Simulation summary

r²SCAN+D4 predicts that monoclinic titanium tritelluride (TiTe3) (space group P2_1/m) has a cell volume per atom of 27.5 Å³ per atom. r²SCAN gives monoclinic zirconium(IV) nitride (Zr3N4) (space group C2/m) (spin-unpolarized) a calculated minimum direct band gap of 0.94 eV. When Zr3N4 (cubic Th3P4 type, I-43d) is measured, the band gap is 1.6 eV (direct; spectroscopy combined with theory, soft X-ray spectroscopy). r²SCAN gives the orthorhombic La3Si(010) surface (space group Cmcm) a surface energy per unit area of 0.70 J/m^2. r²SCAN+rVV10 gives monoclinic Zn2Si5O12 (space group C2) a calculated density of 3.01 g/cm³ and an E_coh per atom of 5.97 eV per atom. r²SCAN+rVV10 gives orthorhombic Li4Hg16Zn13Mn2Se32 (space group Cmm2) a cell volume per atom of 25.1 Å³ per atom. r²SCAN predicts that C15 ZrMo2 has a formation energy from the elements of -0.13 eV per atom. In the lab, it shows a formation enthalpy of -17.4 kJ/mol (powder, high-temperature direct synthesis calorimetry). r²SCAN predicts that Hf7Ti2Hg6 (space group P-3c1) (remark: the magnetic order is undecided) has a site magnetic moment (max.) of 0.43 μB, a saturation magnetization of 0.00 T, an absolute value of the spin polarization at EF of 0.00 % and an energy of the lowest non-ferromagnetic order relative to the ferromagnetic state of -2 meV per magnetic atom. r²SCAN predicts that orthorhombic UZr2C3 (space group Fddd) has a modulus of elasticity in shear of 132 GPa and an E of 332 GPa. r²SCAN+rVV10 predicts that orthorhombic BaAc2GeSe2 (space group Pmmn) has a modulus of elasticity in shear of 31 GPa and an E of 77 GPa. G₀W₀@r²SCAN (with r²SCAN's spin-orbit coupling added) gives Ga2SeS2 (space group Cmc21) a calculated Eg^dir (G0W0+SOC) of 2.41 eV and a lowest direct bandgap relative to the fundamental bandgap (one-shot GW with spin-orbit interaction) of 0.04 eV. r²SCAN+U+rVV10 gives the orthorhombic Fe2O(NO3)4(010) surface (space group Fdd2) an ionisation energy of 8.08 eV. r²SCAN+rVV10 gives WReON3H2 (space group Pm) a calculated density of 9.71 g/cm³, an E_compound − E_competing phases of -1 meV per atom and an E_coh per atom of 5.50 eV per atom.